Calculated properties

* orthorhombic InNi2 (Pnma): PET-OMat-S (machine-learned potential) formation energy -0.06 eV/atom
* tetragonal CuMoPd2 (I4/mmm): RPA@r2SCAN formation energy 0.01 eV/atom
* hexagonal GaPd2Sc3Sn3 (P-6): PBEsol DOS within ~0.2 eV of E_F 0.571 states/eV per atom
* hexagonal CCrGaV (P63mc): MACE-MPA-0 (machine-learned potential) V/N 11.7 Å³ per atom
* SrAuSi2 (Cmcm): rev-vdW-DF2 (remark: doubtful: it includes the strain energy of another functional's geometry) formation energy -0.47 eV/atom
* tetragonal BiScZr (I4/mmm), -1.5% equibiaxial strain in (110): vdW-DF2 computed E_gap 0.00 eV
* monoclinic GaIn3P2Sb2 (Cm): r2SCAN formation energy -0.26 eV/atom
* orthorhombic AsHgSbSr2 (Cmc21), +1% equibiaxial strain in (001): PBEsol strain energy E_s 1.405 meV atom⁻¹, average in-plane stress (σ_xx + σ_yy)/2 (tensile > 0) 0.817 GPa
* cubic GaGeV6 (Pm-3), at 6 gigapascals: r2SCAN computed E_gap 0.00 eV
* tetragonal CoCuLa2Mg (P4/mmm): PBEsol formation energy 0.07 eV/atom
* tetragonal IrRh2Sc (P4/mmm): r2SCAN formation energy -0.66 eV/atom
* tetragonal yttrium phosphate (I41/amd): r2SCAN (remark: without LO-TO splitting) highest-frequency Γ mode without LO–TO splitting 758 cm^-1; vs measured: highest zone-centre phonon = 1058 cm⁻¹ (Raman)
* Zn4MnSe4Te (I-4), on the lattice of Cd4MnSe4Te: r2SCANh net magnetic moment μ 0.50 μB per atom
* monoclinic AuCo2In3Ni4 (Pm), +1.5% equibiaxial strain in (001): vdW-DF-cx DOS within ~0.2 eV of E_F 1.149 states/eV per atom, spin polarization ratio near the Fermi energy -54.60 %, largest local spin magnetic moment μ_spin 1.792 μB
* tetragonal ordered Mg0.25Zn0.75Co (P4/mmm): HSE06 net magnetic moment μ 0.88 μB per atom
* Cd7MgS7Se (R3m): PBEsol V/N 24.9 Å³ per atom